Computed values

Q: What does PBEsol give for a two-dimensional crystal of WSTe (in-plane strain: +0.5%, biaxial) (remark: doubtful)?
A: The CBM depth below vacuum is 3.09 eV.

Q: What does MACE-MPA-0 (machine-learned potential) give for Zn3SiO5 in P4/nmm?
A: The bulk modulus B is 147 GPa.

Task: estimate the r2SCAN result for wurtzite aluminum nitride.
Answer: volume per atom 10.5 Å³/atom
Experiment gives it a volume of 10.43 Å³/atom (diffraction).

Task: estimate the MACE-MPA-0 (machine-learned potential) result for NbVMn in Imma, orthorhombic.
Answer: Hill shear modulus 79.77 GPa, polycrystalline Young's modulus (Hill) 213.5 GPa, Poisson's ratio (Voigt–Reuss–Hill average) 0.338, polycrystalline longitudinal sound velocity 6.537 km/s, vt (polycrystal) 3.232 km/s and Debye temperature ΘD from the average sound velocity 443.9 K